Lutetium on the scandium site (site 1 of 3) in MgSc₅ (P6̄m2) (on 1 of 20 sublattice sites) was studied in r2SCAN, where its lattice constant a equals 3.311 Å, its lattice constant c equals 15.84 Å, its mean distance from the doped site to its 12 nearest neighbours equals 3.286 Å and its change in volume per atom equals 0.690 %.
Within r2SCAN, YHfGe (P4/nmm) is found to have a lattice constant a of 4.174 Å and a lattice constant c of 7.859 Å.
Cd substituting for Ga (11-fold site) in CoGa2 (P21/m) (1 in 24) was studied in r2SCAN, where its lattice constant a equals 3.705 Å, its lattice constant b equals 10.44 Å, its lattice constant c equals 6.599 Å, its mean distance from the doped site to its 11 nearest neighbours equals 2.777 Å and its change in volume per atom equals 1.228 %.
Within r2SCAN, yttrium on the platinum site in Al₃Pt₂ (P3̄m1) (on 1 of 12 sublattice sites) is found to have a lattice constant a of 4.269 Å, a lattice constant c of 5.284 Å, a mean distance from the doped site to its 11 nearest neighbours of 2.995 Å and a change in volume per atom of 4.636 %.
Within HSE06+D3, O₈SeTe₃ (Pm) (remark: doubtful: two programs disagree under rev-vdW-DF2) is found to have a lattice constant a of 4.328 Å and a mean distance from Se to its 3 nearest neighbours of 1.724 Å.
Within PBEsol, tungsten on the titanium site in Co₃CuTaTi (R3m) (on 1 of 4 sublattice sites) is found to have a lattice constant a of 4.735 Å, a lattice constant c of 11.32 Å, a mean distance from the doped site to its 16 nearest neighbours of 2.774 Å and a change in volume per atom of -0.055 %.
AgBaF₆Ni (C2) was studied in PBEsol, where its lattice constant a equals 5.803 Å, its lattice constant b equals 9.682 Å, its lattice constant c equals 5.189 Å, its density equals 4.763 g/cm³, its mean distance to the nearest neighbour equals 2.020 Å and its mean distance from Ag to its 6 nearest neighbours equals 2.312 Å.
Within r2SCAN+rVV10, ordered Ta₃WSe₀.₅S₀.₅Te₇ (Pm) (remark: doubtful: the cells may differ in a second way, such as a distortion that only some of them made, so their differences needn't come from the stated change) is found to have a lattice constant a of 6.271 Å and a lattice constant b of 3.605 Å.
Boron on the carbon site in alpha-C₂SiTi₃ (on 1 of 16 sublattice sites) was studied in r2SCAN, where its lattice constant a equals 3.075 Å, its lattice constant c equals 17.69 Å, its mean distance from the doped site to its 6 nearest neighbours equals 2.177 Å and its change in volume per atom equals 0.590 %.
Y substituting for W in D019 WIr3 (P63/mmc) (25% Y) was studied in r2SCAN, where its lattice constant a equals 5.552 Å, its lattice constant c equals 4.455 Å, its mean distance from the doped site to its 12 nearest neighbours equals 2.808 Å and its change in volume per atom equals 2.936 %.
In experiments on Co2InU2 (P4/mbm), a = 7.361 Å (X-ray diffraction). Co₂InU₂ (P4/mbm) was studied in r2SCAN, where its lattice constant a equals 7.386 Å and its lattice constant c equals 3.251 Å.
Platinum on the iron site in D019 Fe₃Ga (dopant: Pt, 5.56%) was studied in r2SCAN, where its lattice constant a equals 5.189 Å, its lattice constant c equals 4.254 Å, its mean distance from the doped site to its 12 nearest neighbours equals 2.635 Å and its change in volume per atom equals 2.098 %.